Simulation summary

La5Pb3 (space group P63/mcm)
functional: r2SCAN
atomic volume: 35.5 Å3/atom

λ-tantalum pentoxide, at p = 10 GPa
functional: MACE-MPA-0 (machine-learned potential)
atomic volume: 12.1 Å3/atom
expt.: Ta2O5 (Pmmm) at ambient pressure: volume = 12.73 Å³/atom (diffraction)

Mo2Ti2CN3 (space group Pmm2)
functional: PBE
atomic volume: 10.0 Å3/atom

Li2CoGeO4 (space group P2/m), +1% uniaxial strain along [010]
functional: PBE
atomic volume: 9.3 Å3/atom

RbCuAlN2 (space group P-4m2), -1% biaxial strain in the (001) plane
functional: MACE-MPA-0 (machine-learned potential)
atomic volume: 16.7 Å3/atom

hexagonal Ti₆FeTeS (space group P6̄, hexagonal)
functional: r2SCAN
atomic volume: 15.8 Å3/atom

cubic lanthanum gallate (space group Pm3̄m, cubic)
functional: r2SCAN
atomic volume: 11.7 Å3/atom
expt.: LaGaO3 (Pnma): volume = 11.78 Å³/atom (diffraction)

TaVSe5 (space group I4mm), at 6 GPa
functional: PBEsol
atomic volume: 22.5 Å3/atom

hcp zinc (space group P6₃/mmc, hexagonal), at p = 8 GPa
functional: PBE+D3(BJ)
atomic volume: 13.1 Å3/atom
expt.: Zn (P63/mmc) at ambient pressure: volume = 15.21 Å³/atom (diffraction)

monoclinic Bi₄SSeTe₄ (space group C2/m, monoclinic), at p = 8 GPa
functional: PBE+D3(BJ)
atomic volume: 27.3 Å3/atom

triclinic NaLiLa₂Ti₄O₁₂ (space group P1, triclinic)
functional: MACE-MPA-0 (machine-learned potential)
atomic volume: 11.8 Å3/atom

rhombohedral CoNiSi₄ (space group R3̄m, rhombohedral), under uniaxial strain of -0.75% in the [0001] direction
functional: PET-OMAD-S (machine-learned potential)
atomic volume: 12.6 Å3/atom

tetragonal TlReS₄ (space group I4₁/amd, tetragonal)
functional: revTPSS
atomic volume: 30.2 Å3/atom

cubic MnRhCuSn (space group F4̄3m, cubic), at p = 15 GPa
functional: PBEsol
atomic volume: 13.5 Å3/atom

monoclinic Bi₂Sb₂Se₃Te₃ (space group Cm, monoclinic), (001) in-plane biaxial strain of +1.5%
functional: PBE+D3(BJ)
atomic volume: 30.3 Å3/atom

beta-quartz silica, (112̄0) in-plane biaxial strain of +1.6%
functional: MACE-MPA-0 (machine-learned potential)
atomic volume: 14.2 Å3/atom
expt.: unstrained SiO2 (P6222): volume = 13.23 Å³/atom (diffraction)